First-principles data

Within PBEsol, β-silicon nitride (-2.4% biaxial strain in (10-10), no Poisson relaxation) (remark: without LO-TO splitting) is found to have a top optical phonon of 1101 cm⁻¹. Experimentally, unstrained Si3N4 (P63/m) has a highest zone-centre phonon of 1047 cm⁻¹ (Raman).
orthorhombic InNbO4 (indium niobate) in Cmmm, #65 was studied in MACE-MPA-0 (machine-learned potential) (remark: without LO-TO splitting), where its top optical phonon equals 736 cm⁻¹. When InNbO4 (P2/c) is measured, the highest zone-centre phonon is 817 cm⁻¹ (powder, Raman spectroscopy).
tetragonal ordered Zr0.2Ti0.8N in I4/m, #87 was studied in MACE-MPA-0 (machine-learned potential) (remark: without LO-TO splitting), where its top optical phonon equals 589 cm⁻¹.
Within LDA, CsCl-type ZnY (+2% biaxial strain in (111), no Poisson relaxation) (remark: without LO-TO splitting) is found to have a top optical phonon of 149 cm⁻¹.